crystal	symmetry	functional	volume [Å3/atom]	experiment
Ca<sub>2</sub>FeO<sub>3</sub>Br	P4/nmm, No. 129	r²SCAN+U+rVV10	15.4	-
Ti<sub>3</sub>Pd<sub>4</sub>As<sub>4</sub>	Pm, No. 6	DFT (r2SCAN)	16.7	-
ScMn<sub>4</sub>Pd<sub>15</sub>	P4/mmm, No. 123	DFT (r2SCAN)	15.0	-
Ba<sub>2</sub>Pu<sub>2</sub>O<sub>7</sub>	Imma, No. 74	r²SCAN+U	17.0	-
NaFeCl<sub>14</sub>	P1, No. 1	r²SCAN+rVV10	25.7	-
Cu<sub>2</sub>MgGaS<sub>4</sub>	I-42m, No. 121	DFT (r2SCAN)	19.3	-
IrGa<sub>2</sub>	Cmcm, No. 63	DFT (r2SCAN)	15.3	volume 15.32 Å³/atom (diffraction)
C<sub>13</sub>H<sub>9</sub>BrOS	P2<sub>1</sub>, No. 4	r²SCAN+rVV10	11.1	-
KLiSn<sub>2</sub>Cl<sub>6</sub>	P1, No. 1	r²SCAN+rVV10	28.6	-
GdVF6	Fm-3m	r²SCAN+U	18.0	-
Ni<sub>6</sub>AlSn	P4/mmm, No. 123	DFT (r2SCAN)	11.8	-
Mg(BH<sub>4</sub>)<sub>2</sub>	F222, No. 22	DFT (r2SCAN)	15.0	-
BaTa(BF<sub>4</sub>)F<sub>6</sub>	P2/c, No. 13	DFT (r2SCAN)	16.1	-
CaAu4In2Al	R-3m	DFT (r2SCAN)	20.8	-
La<sub>6</sub>Ru<sub>2</sub>IrAu	R3, No. 146	DFT (r2SCAN)	30.6	-
Ba<sub>3</sub>FeGe<sub>5</sub>O<sub>14</sub>	C2, No. 5	r²SCAN+U	14.6	-